DFT results

compound & symmetry & case & method & remark & result & expt. \\
\hline
SrPdP$_{6}$ & #12 & - & HSE06 & - & calculated smallest direct gap 0.800 eV & - \\
thiophosphoryl fluoride & #31 & under 8 GPa pressure & GLLB-SC & - & calculated smallest direct gap 7.535 eV & - \\
La$_{4}$Ti$_{3}$O$_{12}$ & #148 & under biaxial strain of -1% in the (11-20) plane & r²SCAN & - & calculated smallest direct gap 3.346 eV & unstrained La4Ti3O12 (R-3): band gap = 3.95 eV (powder, diffuse reflectance onset) \\
ordered Mg$_{0.5}$Cd$_{0.5}$Te & #115 & - & GGA-PBEsol & - & calculated smallest direct gap 1.384 eV & - \\
C$_{10}$H$_{7}$Sb$_{3}$ & #2 & under 1.5 GPa pressure & HSE06+D3(BJ) & - & calculated smallest direct gap 0.709 eV & - \\
InGaAl5As7 & R3m & - & DD-r2SCANH & - & calculated smallest direct gap 1.709 eV & - \\
chalcopyrite silver gallium selenide & - & sheared by +3.38% between the [001] and [110] axes & r²SCAN & - & calculated smallest direct gap 0.802 eV & unstrained AgGaSe2 (I-42d): band gap = 1.8 eV (powder, optical band gap) \\
ordered In$_{0.5}$Ga$_{0.5}$Cl$_{3}$ & #5 & - & GW (G₀W₀@HSE06) & - & calculated smallest direct gap 6.676 eV; median energy of the optical transitions 11.97 eV & - \\
Al$_{3}$SbO$_{7}$ & #160 & at the lattice parameters of Al$_{3}$PO$_{7}$ & GW (G₀W₀@HSE06) & - & calculated smallest direct gap 4.865 eV & - \\
Ba$_{4}$Al$_{6}$O$_{12}$Te & #217 & at the lattice parameters of Sr$_{4}$Al$_{6}$O$_{12}$Te & HSE06 & - & calculated smallest direct gap 3.992 eV & - \\
TeSe & P1 & -0.5% uniaxial strain along [100] & PBEsol+D3(BJ) & doubtful: the step to a band edge, which was taken from another method's bands, may not hold here & calculated smallest direct gap 0.823 eV & unstrained Se0.5Te0.5 (alloy, P3121): optical gap = 0.75 eV (approximate, nominal composition, optical absorption) \\
half-Heusler hafnium nickel tin & #216 & - & GGA-PBEsol & - & calculated smallest direct gap 1.078 eV & - \\
hexagonal gallium phosphide & - & - & B1WC & - & calculated smallest direct gap 2.202 eV & GaP (wurtzite, P63mc): band gap = 2.13 eV (nanostructure, 4 K) \\
MgCu$_{2}$TiSe$_{4}$ & #82 & at the lattice parameters of MgCu$_{2}$TiS$_{4}$ & GGA-PBEsol & - & calculated smallest direct gap 1.297 eV & - \\
Ba$_{3}$In$_{4}$O$_{9}$ & #155 & - & HSE06 & - & calculated smallest direct gap 3.067 eV & - \\
Pb$_{2}$BO$_{3}$Br & #150 & - & AM05 & - & calculated smallest direct gap 3.438 eV & band gap = 3.33 eV (UV absorption edge) \\
Al$_{2}$Ti$_{2}$O$_{7}$ & #15 & - & TPSS & - & calculated smallest direct gap 3.824 eV & - \\
ScGa$_{2}$AlN$_{4}$ & #82 & - & LDA & - & calculated smallest direct gap 3.187 eV & - \\
TiZr$_{3}$S$_{4}$Se$_{4}$ & #156 & +1% uniaxial strain parallel to [1-100] & HSE06+D3 & - & calculated smallest direct gap 1.048 eV; energy relative to the unstrained cell 0.800 meV/atom; uniaxial stress, positive in tension 1.188 GPa & - \\
BeHg$_{3}$S$_{4}$ & #215 & - & evGW0@r2SCAN & - & calculated smallest direct gap 1.369 eV & - \\
PbCdS$_{2}$ & #156 & under 2 GPa pressure & HSE06@PBE & - & calculated smallest direct gap 2.497 eV & - \\
CsPbBr3 & P4/mbm & -3% uniaxial strain along [100] & r2SCANh & - & calculated smallest direct gap 2.679 eV & - \\
AgAuB2S4 & I-4 & - & GGA-PBEsol & - & calculated smallest direct gap 1.923 eV & - \\
CsRbH$_{2}$Cl$_{4}$ & #97 & under 1.5 GPa pressure & HSE06 & - & calculated smallest direct gap 6.902 eV; hole mass (harmonic mean over directions) 1.385 m_e & - \\